LaFePoO6 (P-31c) by r2SCAN+U shifted to the HSE06 gap → long-wavelength refractive index 2.08, electronic dielectric constant 4.32, refractive index n (λ = 589 nm) 2.16, optical anisotropy Δn in the long-wavelength limit 0.090, birefringence Δn at 589 nm 0.112, Abbe number Vd 15
monoclinic Gd3Al4CmO12 (Pm, #6) by r2SCAN shifted to the HSE06 gap → long-wavelength refractive index 1.92, electronic dielectric constant 3.70, refractive index n (λ = 589 nm) 1.94, optical anisotropy Δn in the long-wavelength limit 0.023, birefringence Δn at 589 nm 0.024, Abbe number Vd 68
rhombohedral Tl3(B12H12)Cl (R-3m, #166) by r2SCAN shifted to the HSE06 gap → long-wavelength refractive index 2.02, electronic dielectric constant 4.06, refractive index n (λ = 589 nm) 2.07, optical anisotropy Δn in the long-wavelength limit 0.011, birefringence Δn at 589 nm 0.012, Abbe number Vd 27
hexagonal WS2 (P-6m2, #187) by r2SCAN shifted to the HSE06 gap + spin-orbit coupling → long-wavelength refractive index 3.13, electronic dielectric constant 9.81, refractive index n (λ = 589 nm) 3.75, optical anisotropy Δn in the long-wavelength limit 0.745, birefringence Δn at 589 nm 1.422, threshold energy for direct absorption of 1 per micrometer 2.03 eV [experimental value: WS2 (3R, R3m): electronic permittivity 6.8 (along c, 77 K, derived from reflectance at 0.83 um, liquid-nitrogen temperature); WS2 (P63/mmc): size of the birefringence 1.31 (roughly, optically negative, for light of 1,550 nm, by spectroscopic ellipsometry, on exfoliated multilayer flakes); WS2 (layered, uniaxial, P63/mmc): refractive index 2.44 (at 1550 nm, along c, spectroscopic ellipsometry)]